ScIn3O6 in R3, (0001)-plane biaxial strain: -0.8%
functional: PBEsol
remark: doubtful
hole mass (harmonic mean over directions): 2.034 m_e

InAlO3 in R3, (0001)-plane biaxial strain: +1.5%
functional: PBEsol
lattice constant a: 5.333 Å
lattice constant c: 13.51 Å
density: 5.682 g/cm³
mean distance to the nearest neighbour: 1.974 Å
shortest distance from O to its first shell of neighbours: 1.925 Å
longest distance from O to its first shell of neighbours: 2.196 Å

beta-SiC, +3% biaxial strain in (001), no Poisson relaxation
functional: non-SCC DFTB (tight binding)
lowest optical phonon at the zone centre (negative if imaginary): 519.4 cm⁻¹

quaternary Heusler RuFeCoSi
functional: WC
volume: 11.7 Å³ per atom

NaLiIr2O4 in P2/m, (010)-plane biaxial strain: -2.4%
functional: SevenNet-0 (machine-learned potential)
energy relative to the unstrained cell: 4.365 meV/atom
mean in-plane stress, positive in tension: -2.687 GPa

TaNbN2 in P-6m2, (10-10)-plane biaxial strain: +3.6%
functional: PET-OMat-S (machine-learned potential)
energy relative to the unstrained cell: 50.28 meV/atom
mean in-plane stress, positive in tension: 19.98 GPa

PtAg in Pm-3m
functional: PBE
volume: 16.6 Å³ per atom

face-centered cubic Pt, (111)-plane biaxial strain: +2.4%
functional: PBE
density of states at the Fermi level: 1.721 states/eV per atom
mean Fermi velocity: 4.374 10⁵ m/s

GeSn2N4 in Pm
functional: PBE
electron effective mass: 0.13 electron masses

WTi3Se5TeS2 in P3m1, +1.5% shear strain between [1-100] and [0001]
functional: rVV10
density of states within about 0.4 eV of the Fermi level: 0.399 states/eV per atom
energy relative to the unstrained cell: 0.096 meV/atom
shear stress: 0.093 GPa

SnSiO4 in Fmmm
functional: MACE-MPA-0 (machine-learned potential)
remark: without LO-TO splitting
highest zone-center phonon: 1069 cm⁻¹

W2SSe3 in P3m1, uniaxial strain ∥ [1-100]: +1.5%
functional: r2SCAN+rVV10
volume: 20.2 Å³ per atom

PdPt2Ni2 in Imm2
functional: PBEsol
magnetic moment: 0.48 μB per atom

Mg2HgZnO4 in P4mm, +2.4% shear deformation between [110] and [001]
functional: PBE
energy relative to the unstrained cell: 0.814 meV/atom
shear stress: 0.922 GPa

In2Al3PAs4 in Cm
functional: PBE
hole mass (harmonic mean over directions): 0.405 m_e

Zr3Si3N8 in C2
functional: GLLB-SC
remark: doubtful
hole mass (harmonic mean over directions): 1.764 m_e

Pb2ZrHfO6 in R3m
functional: PBE
electron effective mass: 0.37 electron masses

WMoSe4 in P-6m2, (0001)-plane biaxial strain: +1.2%
functional: GFN1-xTB (tight binding)
energy relative to the unstrained cell: 3.020 meV/atom
mean in-plane stress, positive in tension: 2.031 GPa

BAs in P6_3/mmc, (0001)-plane biaxial strain: +3%
functional: rev-vdW-DF2
remark: without LO-TO splitting
highest zone-center phonon: 721 cm⁻¹
observed: unstrained BAs (zinc blende, F-43m): highest zone-centre phonon 698 cm⁻¹ (single crystal, 294 K, Raman spectroscopy)

MnBr2 in C2/m
functional: MS2
remark: doubtful
hole mass (harmonic mean over directions): 1.419 m_e

Fe4Co3 in R3, at 10 GPa
functional: PBE
change in volume: -12.50 %

Bi3GaSe3Te3, ultrathin sheet, constrained to the Bi3SbSe3Te3 lattice
functional: PBE
ionization energy: 5.52 eV

C54 TiSi2 in Fddd
functional: PBE
longest distance from Si to its first shell of neighbours: 2.800 Å

SrCa3Zn2N4 in Amm2, -0.75% biaxial strain in the (001) plane
functional: r2SCAN
energy relative to the unstrained cell: 1.126 meV/atom
mean in-plane stress, positive in tension: -1.275 GPa

Sr2CuAsO6 in Fm-3m
functional: LDA
density of states within about 0.2 eV of the Fermi level: 0.541 states/eV per atom

BaGdCl5 in C2/c
functional: PBE+U
volume: 26.8 Å³ per atom

Cr3MoAs4 in P2/m
functional: r2SCAN
calculated band gap: 0.00 eV

Ba2LaAl3O9 in P-3m1
functional: PET-OMat-S (machine-learned potential)
elastic constant C44: 61.29 GPa
Poisson's ratio (Hill average): 0.298
longitudinal speed of sound in a polycrystal: 6.524 km/s
transverse speed of sound in a polycrystal: 3.498 km/s
elastic Debye temperature: 509.0 K

InGaAlAs3 in P3m1
functional: PET-MAD-S 1.6 (machine-learned potential)
elastic constant C44: 30.43 GPa
Poisson's ratio (Hill average): 0.267
Vickers hardness (empirical estimate): 5.158 GPa
longitudinal speed of sound in a polycrystal: 4.683 km/s
transverse speed of sound in a polycrystal: 2.642 km/s
elastic Debye temperature: 300.5 K

Li4Au2InSn in R3m
functional: MACE-MPA-0 (machine-learned potential)
bulk modulus: 55 GPa

CoAl in R-3m, ferromagnetic configuration
functional: PBE
density of states within about 0.4 eV of the Fermi level: 0.909 states/eV per atom
spin polarisation near the Fermi level: -35.07 %
largest spin moment on one atom: 0.713 μB

MgZn4CoO6 in P3m1
functional: PBE
remark: not the ground state
magnetic moment: 0.25 μB per atom